compound; symmetry; system; theory; volume per atom [Å3/atom]; lab value
hexagonal close-packed Na; -; -; PBEsol; 36; volume = 37.81 Å³/atom (5 K, diffraction)
KCuP (potassium copper phosphide); P6₃/mmc; -; PBEsol; 22; -
NaLi₂P (sodium lithium phosphide); Fm3̄m; -; r²SCAN; 15; -
SnSi₃ (tin silicide); Fmm2; (001)-plane biaxial strain: -0.5%; MACE-MPA-0 (machine-learned potential); 25; -
rock-salt PbTe; Fm-3m; -; PET-OMat-S (machine-learned potential); 35; volume = 33.61 Å³/atom (298 K, diffraction)
AlScIn₂N₄ (aluminum scandium indium nitride); I4̄m2; -; PBEsol; 11; -
Cu-Ir compound CuIr; P4/mmm; -; PET-OMAD-S (machine-learned potential); 13; -
Cu₃La₂AlO₆ (copper lanthanum aluminum oxide); C2/m; -; r²SCAN; 15; -
L12 TiPt₃; Pm3̄m; -; PBEsol; 15; volume = 14.80 Å³/atom (diffraction)
zinc-blende InP; F-43m; -1.5% biaxial strain in the (111) plane; PBE; 26; unstrained InP (F-43m): volume = 25.27 Å³/atom (diffraction)
Li₄ICl₃; Pm3̄m; -; PBE; 20; -
antifluorite Na₂Se; -; (111)-plane biaxial strain: +1%; PBE+D3(BJ); 25; unstrained Na2Se (Fm-3m): volume = 26.31 Å³/atom (diffraction)
RuNbCN; R3m; -; LDA; 10; -
Si₂GeSn; Fmm2; uniaxially strained by -0.5% along [010]; GFN1-xTB (tight binding); 26; -
bcc Mo; -; -; PBE; 16; volume = 15.57 Å³/atom (diffraction)
Ba₂CuO₂I; R3̄m; -; PET-OMAD-S (machine-learned potential); 27; Ba2CuO2I (P21/m): volume = 28.10 Å³/atom (diffraction)
HfWAlC (hafnium tungsten aluminum carbide); P6̄m2; -; revPBE; 15; -
rutile GeO₂; -; -; SCAN; 9; volume = 9.26 Å³/atom (diffraction)
CdSe (cadmium selenide); Fm3̄m; -; revTPSS; 23; CdSe (P63mc): volume = 28.05 Å³/atom (diffraction)
rock-salt BaS; Fm3̄m; at p = 1.5 GPa; LDA; 30; BaS (Fm-3m) at ambient pressure: volume = 32.58 Å³/atom (diffraction)
CaAuSb; F-43m; -; PET-OMAD-S (machine-learned potential); 25; CaAuSb (P63/mmc): volume = 23.85 Å³/atom (diffraction)
chalcopyrite GaAlAs₂; -; -; PET-OMAD-S (machine-learned potential); 23; -
2H-SiC; -; (0001)-plane biaxial strain: +2%; EDIP (force field); 11; unstrained SiC (P63mc): volume = 10.34 Å³/atom (diffraction)
RuCuAl4; I422; -; optB88-vdW; 16; -